1. Hf<sub>2</sub>ZrS<sub>2</sub>Se<sub>4</sub> (P-3m1, #164): HLE17 calculated widest gap near the Fermi level 0.697 eV, calculated gap between filled and empty levels 0.697 eV
2. K<sub>2</sub>NaInSb<sub>2</sub> (Cmce, #64), Ga replacing In, 1/4 substitution: HSE06 calculated widest gap near the Fermi level 1.200 eV, calculated gap between filled and empty levels 1.200 eV
3. KCu2NbSe4 (Pm), Cd substituting for Cu (site 2 of 2), 1 in 8: HSE06+SOC calculated widest gap near the Fermi level 1.314 eV, net spin moment of the cell 0.992 μB, largest spin moment on one atom 0.661 μB, largest orbital moment on one atom, in size 0.023 μB
4. Al<sub>5</sub>As<sub>3</sub>Sb<sub>2</sub> (Cm, #8), Bi replacing Sb (site 1 of 2), 1/6 substitution: GW (G0W0@r2SCAN) calculated widest gap near the Fermi level 1.543 eV, calculated gap between filled and empty levels 1.543 eV
5. MgAgCl<sub>3</sub> (R-3, #148), neutral vacancy on the Ag sublattice, 40-atom supercell: RS-DDH (remark: doubtful: the run may have ended in a false, metastable or unconverged electronic or spin state) calculated widest gap near the Fermi level 4.710 eV, calculated gap between filled and empty levels 0.000 eV, largest spin moment on one atom 0.238 μB
6. CdZnTe<sub>2</sub> (R3m, #160), neutral antisite Zn on the Te sublattice (next to 1 Cd and 3 Zn), -3% equibiaxial strain in (0001) ∥ cubic {111}, supercell size: 28 atoms: PBE0@PBE calculated widest gap near the Fermi level 1.383 eV, calculated gap between filled and empty levels 1.383 eV
7. Ca<sub>4</sub>Hf<sub>4</sub>Ge<sub>4</sub>O<sub>19</sub>Cl (C2, #5): HSE06 calculated widest gap near the Fermi level 4.805 eV, calculated gap between filled and empty levels 0.000 eV
8. H2CuSe2O6 (P21/c), Al substituting for Cu, 1 in 4: PBE0 (remark: not the ground state; doubtful) calculated widest gap near the Fermi level 2.338 eV
9. BaSrGeS<sub>4</sub> (P2<sub>1</sub>/m, #11): PBEsol calculated widest gap near the Fermi level 2.309 eV, calculated gap between filled and empty levels 2.309 eV
10. M'-YTaO<sub>4</sub> (P2/c, #13), vanadium replacing Ta, 1/4 substitution: GW (G0W0@r2SCAN) calculated widest gap near the Fermi level 4.646 eV, calculated gap between filled and empty levels 4.646 eV; vs experimental value: undoped YTaO4 (P2/c): band gap = 5.1 eV (powder, absorption edge and luminescence excitation)
11. Rb2H2SeO2Cl4 (Cmc21): r2SCANh calculated widest gap near the Fermi level 3.718 eV, calculated gap between filled and empty levels 3.718 eV
12. SrYAgSe<sub>3</sub> (C2/m, #12), neutral Se self-interstitial, 36-atom supercell: WC calculated widest gap near the Fermi level 0.753 eV, calculated gap between filled and empty levels 0.753 eV